Calculated properties

compound	symmetry	case	experimental value	theory	result
C2N2Se	#61	-	-	rVV10	direction-averaged hole mass mh (harmonic mean) 1.912 mₑ
Cd2GeSe4	#82	-	-	MACE-MPA-0 (machine-learned potential)	cell volume per atom 28.4 Å3/atom
ZnSnS	#11	on the lattice of HgSnS	-	DFT-PBEsol	mean NN distance 2.535 angstrom; ⟨dNN⟩ (Zn site, 6-fold coordination) 3.029 angstrom
Sn8S3Se4Te	P4/mmm	-	-	SCAN	calculated band-gap energy 0.00 eV
Ta6W5Nb	#71	-0.5% biaxial strain in the (001) plane	-	HISS	density of states N(E) averaged over approximately EF ± 0.4 eV 0.712 states/eV per atom; strain energy 0.504 meV per atom; direction-averaged in-plane stress σip (positive for tension) -1.087 GPa
N2SeS2O2	#15	-	-	r2SCAN+D3(BJ)	calculated minimum vertical band gap 1.728 eV
Ca2Au4AgSn3	#115	-	-	PBEsol+SOC	calculated band-gap energy 0.00 eV
CsIn4I5	R-3m	-	-	DFT-HSE06	calculated minimum vertical band gap 2.249 eV; direction-averaged hole mass mh (harmonic mean) 0.572 mₑ; G_Hill 5.40 GPa; polycrystalline Young's modulus (Hill) 14.20 GPa; elastic modulus C11 19.57 GPa; elastic modulus C12 7.66 GPa
K2SrPbSi2O7	#143	-	-	SevenNet-0 (machine-learned potential)	lowest zone-center optical phonon frequency (negative if imaginary) -71.83 cm-1
TiFeN	#129	spins up-up-down-down	-	DFT-PBEsol	magnetic moment per atom 0.00 μ_B/atom
CuO	Cmce	started as Cmc21	CuO (C2/c): volume = 10.13 Å³/atom (diffraction)	rev-vdW-DF2	cell volume per atom 10.3 Å3/atom
CrZn	#221	-	-	PBEsol+DMFT	largest persistent d-electron local moment in the paramagnet 3.599 μ_B; max. instantaneous d moment 3.806 μ_B
MnNi2Li	#225	on the lattice of MnPd2Li	-	MS-B86bl	density of states N(E) averaged over approximately EF ± 0.2 eV 0.522 states/eV per atom; mean Fermi speed 5.328 10⁵ m/s; spin polarization ratio near the Fermi energy -33.18 %; largest single-site spin moment (m_max) 3.878 μ_B
Co2Pt4AuCu	#99	-1.5% biaxial strain in the (110) plane	-	EAM (force field)	cell volume per atom 13.5 Å3/atom
BeZn2SeTe2	#44	-	-	DFT-HSE06	electron band mass 0.39 mₑ
Pb2Cd2S3Te	P4mm	-	-	DFT-HSE06	calculated minimum vertical band gap 1.165 eV